DFT results

DFT-PBEsol run on MoWO₆, atomically thin sheet (remark: doubtful) finished: work function Φ = 8.44 eV
WC run on orthorhombic Ti₂CN (space group Pmm2) finished: average DOS within approximately ±0.2 eV of the Fermi level = 0.766 states/eV per atom, Fermi-surface average of v_F = 2.262 10⁵ m/s
DFT-PBEsol run on orthorhombic NbTaN₂ (space group Imm2) finished: bulk elastic modulus = 351 GPa
SevenNet-0 (machine-learned potential) run on wurtzite CdTe (space group P63mc), +0.5% uniaxial strain along [1-100] finished: V/N = 36.5 A^3/atom [measured: unstrained CdTe (F-43m): volume = 34.01 Å³/atom (diffraction)]